crystal, space group, case, method, remark, result, lab value
InGaO3, R32, "H substituting for O (2-fold site), 16.7% H", GGA-PBE, -, calculated largest energy gap near the Fermi level 2.263 eV; calculated E_LUMO − E_HOMO 0.000 eV, "undoped InGaO3 (β-Ga2O3 type, C2/m): band gap = 3.3 eV (approximate)"
BaTiO3, Pm-3m, -, r²SCAN, -, V/N 12.8 A^3/atom, volume = 12.86 Å³/atom (diffraction)
(1 0 0)-oriented tetragonal Cd5 S2 Se2 Te1 surface, I-4m2, slab thickness = 8.6 Å, GGA-PBE, -, E_vac − E_VBM 5.36 eV, -
(11-20)-oriented wurtzite InP surface, P63mc, slab thickness = 4.1 Å, HSE06@PBE, -, calculated bandgap energy 2.70 eV, "InP (P63mc): band gap = 1.42 eV (nanostructure, 300 K, photoluminescence)"
monoclinic Bi1 Na1 O6 Ti2, C2/m, "F-on-O substitution (3-fold site), on 1 of 18 sublattice sites", HSE06+D3(BJ)-ATM, -, calculated largest energy gap near the Fermi level 2.872 eV; calculated E_LUMO − E_HOMO 1.157 eV; cell spin magnetic moment 1 μB; largest local spin magnetic moment μ_spin 0.128 μB, "undoped Na0.5Bi0.5TiO3 (alloy, R3c): optical gap = 3.03 eV (ceramic, direct-gap Tauc plot, UV-visible Tauc plot)"
PdSbSe, P213, "neutral N interstitial, 24-atom cell, from the pure elements", AM05, doubtful: it includes the strain energy of another functional's geometry, energy of formation 2.80 eV, -
Cs2S3, Cmc21, -, GGA-PBE, -, V/N 36.7 A^3/atom, volume = 34.21 Å³/atom (diffraction)
(10-10)-oriented Ga1 N1 surface, -, slab thickness = 8.4 Å, GGA-PBE, -, average distance from each atom to its closest neighbor 1.892 Å; slab thickness between the outermost nuclei 6.466 Å; minimum atomic pair distance r_min 1.828 Å, -
(1 1 0)-oriented fluorite-type CoSi2 surface, Fm-3m, slab thickness = 9.4 Å, GGA-PBE, -, electronic density of states near the Fermi level (within about 0.2 eV) 0.567 states/eV per atom, -
(1 0 0)-oriented tetragonal Al5 As4 Sb1 surface, I-4m2, slab thickness = 4.1 Å, GGA-PBEsol, -, E_vac − E_VBM 5.08 eV, -
monoclinic Al3 As3 Ga1 Sb1, Pm, -, LDA, doubtful, CBM effective mass 0.16 mₑ, -
tetragonal Mo1 O6 W1, P4mm, "neutral O vacancy (next to 1 W), 32-atom host supercell", r²SCAN, doubtful, cell spin magnetic moment 0.444 μB; largest local spin magnetic moment μ_spin 0.069 μB, -